Computed values

Formula & Space group & System & experiment & Theory & Result \\
\hline
zircon-type lutetium orthophosphate & I41/amd & -3% uniaxial strain along [001] & unstrained LuPO4 (I41/amd): thermal conductivity 11.97 W/(m K) (polycrystal, 98% dense, 293 K, from thermal diffusivity and specific heat) & PET-OMat-S (machine-learned potential) & isotropic average of the lattice thermal conductivity tensor at 300 K 13.11 W/m·K; lattice contribution to the thermal conductivity normal to the c axis at 300 K 10.59 W/m·K; c-axis κ_lat at 300 K 18.15 W/m·K; average lattice thermal conductivity of the isotopically pure crystal at 300 K 13.13 W/m·K \\
ZrCu2Pb2 & I4/mmm & on the lattice of ZrCu2Ge2 & - & DFT (LDA) & density of states within about 0.2 eV of the Fermi energy 0.332 states/eV per atom \\
BaAl2PtAu & I4mm & - & - & DFT (PBEsol) & ρ(300 K) 26.1 μΩ cm \\
SrBi2HfO6 & R3 & at 6 GPa & - & hybrid DFT (HSE06) & volume change -8.669 % \\